DFT results

Cu3Au-type ScPt3
functional: GGA-PBE
formation enthalpy: -1.0 eV/atom
experiment: formation enthalpy = -380 kJ/mol

Zr3Ni2RhAl3 (space group P-62m, hexagonal)
functional: r²SCAN
formation enthalpy: -0.7 eV/atom

ThGeTe (space group P4/nmm, tetragonal)
functional: r2SCAN+rVV10
net magnetization: 0.0 μ_B/atom

LaAu2Al (space group Cmcm)
functional: GGA-PBE
theoretical bandgap energy: 0.0 eV